Q: What does Boltzmann equation in r2SCAN, with Si's mass set to 118.7 give for wurtz-stannite Cu2CdSiS4 (temperature: 300, mass of: Si, mass: 118.7)?
A: The wave-like tunneling fraction of the lattice thermal conductivity at 300 K from the Boltzmann transport equation in r2SCAN with the mass of one element altered is 3.00 %, the four-phonon scattering fraction for heat-carrying modes at 300 K from the Boltzmann transport equation with r2SCAN and an altered atomic mass for one element is 14.0 %, the phonon mean free path at 50% cumulative lattice thermal conductivity at 300 K (BTE, r2SCAN, one element's mass changed) is 140.1 nm, the a-axis lattice thermal conductivity κ_lat at 300 K with mass substitution on one element (r2SCAN, phonon BTE) is 4.64 W m-1 K-1, the κ_L along b at 300 K (r2SCAN, phonon BTE, modified mass for one element) is 3.89 W m-1 K-1 and the c-axis lattice thermal conductivity at 300 K from the Boltzmann transport equation in r2SCAN with the atomic mass of one element altered is 5.09 W m-1 K-1.

Q: What does r2SCAN give for the (201) surface plane of Sc2TiIr5B2 (P4/mbm)?
A: The E_vac − E_F is 3.95 eV.

Task: estimate the PBEsol result for the (10-10) surface plane of TaCo3Ga2 (P-3m1).
Answer: γ_surf 2.24 J m-2

Task: estimate the r2SCAN+rVV10 result for Li3IrIn4 (I4/mmm).
Answer: bulk modulus K 71 GPa

Task: estimate the a photodiode's simulation (drift-diffusion, with HSE06's gap and AMSET on r2SCAN's bands) result for zirconium orthogermanate (I41/a).
Answer: photodetector bandwidth 2.62 GHz, bandwidth-efficiency product 2.62 GHz, saturation photocurrent density 342.1 A/cm² and photodiode quantum efficiency (QE) at 193 nm 100 %

Q: What does r2SCAN give for silver aluminum ditelluride (I-42d)?
A: The optical dielectric constant calculated with r2SCAN is 7.61.

When K2Te2 (P63/mmc) is measured, the volume is 42.70 Å³/atom (diffraction).
Q: What does r2SCAN give for dipotassium ditelluride (P63/mmc)?
A: The V/N is 42.1 Å3/atom.

Task: estimate the G₀W₀@r2SCAN result for IrTe2 (P-3m1).
Answer: G0W0 electron lifetime at 2 eV 13.6 fs, inelastic mean free path of electrons at 2 eV from one-shot GW 7.6 nm, inelastic mean free path of electrons at 5 eV from one-shot GW 2.2 nm, τ_h at 2 eV (G₀W₀) 3.6 fs and hole IMFP at 2 eV (G0W0) 1.1 nm